First-principles data

Task: estimate the optPBE-vdW result for Mo4BSi (space group P4/mcc, No. 124) (remark: doubtful: it includes the strain energy of another functional's geometry).
Answer: enthalpy of formation -0.24 eV per atom

Task: estimate the DFT-r2SCAN result for a neutral titanium interstitial in Ti3Ag3S8 (space group R-3m, No. 166) (supercell size: 28 atoms).
Answer: greatest distance moved by any host atom 1.051 Å

Task: estimate the DFT-HSE06 result for GeSi6C (space group R3m, No. 160).
Answer: DOS within ~0.2 eV of EF 0.021 states/eV per atom

Q: What does r2SCAN+rVV10 give for cobalt at the molybdenum position in 2H-molybdenum disulfide (space group P63/mmc, No. 194) (1 of 8 replaced)?
A: The calculated electronic gap between occupied and empty levels is 0.000 eV.

Q: What does DFT-PBEsol give for the RuIr3 (110) surface (space group P4/mmm, No. 123) (thickness t = 5.7 Å)?
A: The work function φ is 5.35 eV.

Q: What does DFT-r2SCAN give for TiMo2Si2C5 (space group P3m1, No. 156)?
A: The DOS within ~0.4 eV of EF is 0.478 states/eV per atom.

Task: estimate the DFT-r2SCAN result for a neutral copper interstitial in CuZnP2O7 (space group C2, No. 5) (supercell size: 33 atoms).
Answer: greatest distance moved by any host atom 0.618 Å

Q: What does r2SCAN+D3(BJ) give for a sheet of MgPbBr4 (space group P2/m) (2 layers)?
A: The ionization energy is 6.87 eV.

Task: estimate the SOGGA11 result for BaAlGaO4 (space group P63) (remark: doubtful).
Answer: directional harmonic mean hole mass ⟨1/mh*⟩⁻¹ 4.003 m_0

Q: What does DFT-r2SCAN give for tantalum at the vanadium position in ZrV4Mo (space group F-43m, No. 216) (1 of 16 replaced)?
A: The DOS within ~0.4 eV of EF is 1.233 states/eV per atom.

Task: estimate the DFT-HSE06 result for the (110) surface of ScZr2Co (space group Pnma) (7.6 Å film).
Answer: work function φ 3.80 eV

Q: What does DFT-HSE06 give for the TiAuAl (11-20) surface (space group P63/mmc, No. 194) (thickness t = 8.8 Å)?
A: The work function φ is 4.71 eV.

Q: What does DFT-HSE06 give for scandium(III) sulfide (space group R-3, No. 148)?
A: The calculated largest Eg near the Fermi energy is 2.462 eV and the calculated electronic gap between occupied and empty levels is 2.462 eV.
In the lab, Sc2S3 (Fddd) shows a band gap of 2.8 eV.

Task: estimate the PBEsol+DMFT result for ZrTi2V3C6 (space group C2/m, No. 12).
Answer: largest screened d-shell local moment in the paramagnetic phase 0.157 μB and highest instantaneous on-site magnetic moment of the d electrons 1.727 μB

Q: What does HISS give for the (001) surface of MoSi2 (space group Pnma) (12.5 Å film) (remark: doubtful: it includes the strain energy of another functional's geometry)?
A: The surface formation energy is 3.04 J/m^2.

Q: What does DFT-r2SCAN give for HfTa5C6 (space group C2/m, No. 12)?
A: The lattice constant a is 5.501 Å, the cell parameter along the b axis is 9.515 Å and the cell length c is 5.493 Å.

Q: What does DFT-PBEsol give for the BaFe2Se4 (100) surface (space group I4/m, No. 87) (thickness t = 3.8 Å)?
A: The DOS within ~0.2 eV of EF is 0.521 states/eV per atom, the degree of spin polarisation around EF is 30.13 % and the maximum atom-resolved spin moment is 2.200 μB.

Q: What does DFT-r2SCAN give for zinc at the gold position (site 1 of 3) in Mg4YAu5 (space group P4/mmm, No. 123) (1 of 20 replaced)?
A: The mean dopant–neighbour distance over the 14 closest atoms is 3.037 Å and the relative change in volume per atom is 0.015 %.

Task: estimate the DFT-PBEsol result for the Tb2B2C3 (100) surface (space group Cmmm, No. 65) (thickness t = 5.0 Å).
Answer: magnetic moment 1.72 μ_B/atom

Q: What does DFT-HSE06 give for a neutral indium interstitial in ordered In0.875Al0.125As0.625Sb0.375 (space group Pm, No. 6) (supercell size: 32 atoms)?
A: The calculated electronic gap between occupied and empty levels is 0.000 eV.

Task: estimate the DFT-HSE06 result for a neutral antimony-on-iridium antisite (site 3 of 3) in Sr2Ir4SnSb3 (space group P-4m2, No. 115) (30-atom supercell, elemental reference states) (remark: doubtful: it includes the strain energy of another functional's geometry).
Answer: defect formation enthalpy ΔHf 1.79 eV

Task: estimate the DFT-PBEsol result for Hf3TiS4 (space group Fmm2).
Answer: DOS within ~0.4 eV of EF 0.175 states/eV per atom and enthalpy of mixing ΔH_mix from the P-6m2 end members TiS and HfS 11.96 meV/atom

Task: estimate the DFT-PBEsol result for a neutral H interstitial in Ta2W4Mo (space group R-3m) (28-atom cell).
Answer: DOS within ~0.4 eV of EF 0.390 states/eV per atom

Q: What does BLYP give for a neutral vacant silver site in AgCu2 (space group I4/mmm, No. 139) (supercell size: 27 atoms)?
A: The DOS within ~0.4 eV of EF is 0.264 states/eV per atom.

Task: estimate the DFT-r2SCAN result for Ta2TiSiC4 (space group P3m1, No. 156).
Answer: volume 12.9 A^3/atom

Task: estimate the vdW-DF-cx result for ordered Hf0.5Ti0.5O2 (space group I41md, No. 109).
Answer: enthalpy of formation -3.47 eV per atom
When HfTiO4 (orthorhombic alpha-PbO2 type, disordered, Pbcn) is measured, the formation enthalpy is -2034 kJ/mol (powder, 298 K, oxide-melt solution calorimetry with tabulated oxide enthalpies).

Q: What does DFT-r2SCAN give for a slab model of the (100) surface of Fe3Ir (approximately 8 Å in thickness, {0001}-oriented in the parent hexagonal frame, manganese in place of the outermost iron)?
A: The magnetic moment is 2.36 μ_B/atom.

Q: What does SCAN give for magnesium at the silver position in W4Ag (space group I4/m, No. 87) (1 of 5 replaced)?
A: The DOS within ~0.4 eV of EF is 0.733 states/eV per atom.

Q: What does DFT-PBEsol give for rhodium at the molybdenum position (site 2 of 2) in beta′-molybdenum trioxide (1 of 8 replaced)?
A: The net spin magnetization integrated over the cell is 3 μB and the maximum atom-resolved spin moment is 0.949 μB.

Q: What does DFT-r2SCAN give for a neutral gold-on-aluminum antisite in Hf3PdNiAuAl3 (space group P3, No. 143) (supercell size: 27 atoms)?
A: The average nearest-neighbor outward relaxation at the defect site is 0.018 Å and the greatest distance moved by any host atom is 0.216 Å.

Q: What does DFT-r2SCAN give for Cs2SO3 (space group P-3m1, No. 164)?
A: The volume is 23.6 A^3/atom.

Q: What does r2SCAN+rVV10 give for I substituting for Te (site 4 of 6) in Ge3Bi2Te6 (space group Cm) (1 in 18)?
A: The lattice constant a is 7.293 Å, the cell parameter along the b axis is 4.213 Å, the cell length c is 22.06 Å, the mean dopant–neighbour distance over the 6 closest atoms is 3.413 Å and the relative change in volume per atom is 0.342 %.